{"formula": "tetragonal BiOI", "sg": "P4/nmm, No. 129", "xc": "GW (G0W0 from PBE)", "calculated smallest valence-to-conduction band gap at the same k-point [eV]": 2.703, "observed": "smallest direct gap = 1.94 eV (298 K, optical absorption)"}
{"formula": "Pt3Ag", "sg": "Cmmm, No. 65", "case": "-1.5% uniaxial deformation along [001], cell otherwise fixed", "xc": "PBEsol", "remark": "doubtful", "average Fermi velocity [10⁵ m/s]": 4.709}
{"formula": "TiGeO4", "sg": "Cmmm", "xc": "PBEsol", "calculated bandgap [eV]": 1.21}
{"formula": "NiAs-type TiAs", "case": "starting from the NiAs-type structure", "xc": "PET-OMat-S (machine-learned potential)", "elastic stiffness coefficient c44 [GPa]": 106.1, "structural energy difference relative to the P63/mmc form [meV per atom]": 10.39, "Poisson's ratio (Hill)": 0.293, "longitudinal acoustic velocity (polycrystalline average) [km s⁻¹]": 5.654, "S-wave velocity of the polycrystalline material [km s⁻¹]": 3.057, "ΘD (elastic) [K]": 389.4}
{"formula": "BaMgPCl", "sg": "P4/nmm, No. 129", "xc": "SCAN", "density of states N(E) averaged over approximately EF ± 0.2 eV [states/eV per atom]": 0.070}
{"formula": "spinel CoNi2S4", "sg": "Fd-3m", "case": "-2.4% biaxial strain in the (001) plane", "xc": "r²SCAN", "density of states N(E) averaged over approximately EF ± 0.4 eV [states/eV per atom]": 0.468, "E_strained − E_unstrained [meV per atom]": 14.61, "average in-plane stress (tensile positive) [GPa]": -6.918}
{"formula": "Li4NiPdAs4", "sg": "C2/m", "case": "+1% biaxial strain in the (001) plane", "xc": "LDA", "calculated bandgap [eV]": 0.00}
{"formula": "YCrB4", "sg": "Pbam, No. 55", "xc": "PBE", "net magnetic moment μ [μ_B/atom]": 0.00}
{"formula": "FeNiB2", "sg": "I-4m2, No. 119", "case": "biaxially strained by +1.2% in the (100) plane", "xc": "vdW-DF-C09", "net magnetic moment μ [μ_B/atom]": 0.27}
{"formula": "ordered Mg0.5Zn0.5O", "sg": "Pmc21, No. 26", "case": "uniaxially strained by +3% along [100]", "xc": "AM05", "E_strained − E_unstrained [meV per atom]": 3.550, "uniaxial stress (tension positive) [GPa]": 3.120}
{"formula": "PbHgS2", "sg": "R3m, No. 160", "xc": "HSE06@PBE", "calculated bandgap [eV]": 1.37}
{"formula": "Li2F", "sg": "P-3m1, No. 164", "xc": "SevenNet-0 (machine-learned potential)", "formation energy per atom [eV atom⁻¹]": -1.82}
{"formula": "InSbSe2Te", "sg": "R3m, No. 160", "xc": "PET-OMAD-S+D3(BJ) (machine-learned potential)", "elastic stiffness coefficient c44 [GPa]": 18.47}
{"formula": "ordered Cd0.75Zn0.25Se", "sg": "Pm, No. 6", "case": "uniaxially strained by +1.6% along [100]", "xc": "HSE06@PBE", "calculated smallest valence-to-conduction band gap at the same k-point [eV]": 1.431}
{"formula": "ordered AlSb0.25As0.75", "sg": "P-43m, No. 215", "xc": "CHGNet 0.3.0+D3(BJ) (machine-learned potential)", "volume [Å³/atom]": 23.8}
{"formula": "MgCd2SeTe2", "sg": "Cm, No. 8", "case": "uniaxially strained by -1.5% along [010]", "xc": "MACE-MPA-0+D3(BJ) (machine-learned potential)", "E_strained − E_unstrained [meV per atom]": 0.802, "uniaxial stress (tension positive) [GPa]": -0.539}
{"formula": "In6P4SbAs", "sg": "Cm, No. 8", "xc": "PBE", "remark": "doubtful: it includes the strain energy of another functional's geometry", "formation energy per atom [eV atom⁻¹]": -0.19}
{"formula": "CuMgSe2", "sg": "R3m, No. 160", "xc": "PBEsol", "volume [Å³/atom]": 22.8}
{"formula": "Al4Te2SeS", "sg": "P3m1, No. 156", "case": "P = 4 GPa", "xc": "PBE+D3(BJ)", "remark": "without LO-TO splitting", "highest phonon wavenumber at q = 0 (without LO–TO splitting) [cm^-1]": 484}
{"formula": "Ca2AsBr", "sg": "P3m1, No. 156", "case": "with the lattice vectors of Cd2AsBr", "xc": "PBEsol", "frequency of the lowest Γ-point optical mode (negative values denote imaginary frequencies) [cm^-1]": -30.97}
{"formula": "ordered CdSe0.5Te0.5", "sg": "P-4m2, No. 115", "xc": "PBE", "volume [Å³/atom]": 33.0}
{"formula": "Pb2CGe", "sg": "P-4m2, No. 115", "xc": "LDA", "volume [Å³/atom]": 24.5}
{"formula": "Y2PdInSn4", "sg": "P4/mmm, No. 123", "xc": "PBEsol", "density of states N(E) averaged over approximately EF ± 0.2 eV [states/eV per atom]": 0.483}
{"formula": "Ga2AlP3", "sg": "P3m1, No. 156", "xc": "GFN1-xTB (tight binding)", "volume [Å³/atom]": 22.1}
{"formula": "spinel CdGa2O4", "sg": "Fd-3m, No. 227", "case": "uniaxially strained by +1% along [110]", "xc": "PBE", "crystal density [g/cc]": 6.273, "mean nearest-neighbor separation [angstrom]": 2.051, "shortest Ga–neighbor distance in the first coordination shell [angstrom]": 2.031, "longest center-to-vertex distance in the Ga coordination polyhedron [angstrom]": 2.048, "⟨ε⊥⟩ [%]": -0.356, "observed": "unstrained CdGa2O4 (spinel, Fd-3m): density = 6.62 g/cm³ (X-ray density)"}
{"formula": "AlB5N3P3", "sg": "Cm, No. 8", "xc": "PBE+D3(BJ)", "effective mass of electrons [m_0]": 0.52}
{"formula": "La3Se4Br", "sg": "C2/m, No. 12", "xc": "SevenNet-l3i5 (machine-learned potential)", "volume [Å³/atom]": 32.5}
{"formula": "ordered Si0.5Ge0.5", "sg": "Amm2, No. 38", "xc": "GFN1-xTB (tight binding)", "volume [Å³/atom]": 23.1}
{"formula": "ScSbSeTe2", "case": "sheet, +2% biaxial strain in its plane", "xc": "LDA", "frequency of the lowest Γ-point optical mode (negative values denote imaginary frequencies) [cm^-1]": 53.75}
{"formula": "Li3Cd", "sg": "Fm-3m, No. 225", "case": "with the lattice vectors of Li3Pt", "xc": "LDA", "frequency of the lowest Γ-point optical mode (negative values denote imaginary frequencies) [cm^-1]": 294.0}
{"formula": "Al3Ta2N3O4", "sg": "I-4m2, No. 119", "xc": "r²SCAN", "crystal density [g/cc]": 6.443, "mean nearest-neighbor separation [angstrom]": 1.970, "unit-cell edge length a [angstrom]": 4.011, "c [angstrom]": 17.59, "Al-site bond distance averaged over the first neighbor shell [angstrom]": 2.674}
{"formula": "ZrSiO4", "sg": "F-43m, No. 216", "xc": "PET-OMat-S (machine-learned potential)", "volume [Å³/atom]": 23.8, "observed": "ZrSiO4 (I41/amd): volume = 10.91 Å³/atom (diffraction)"}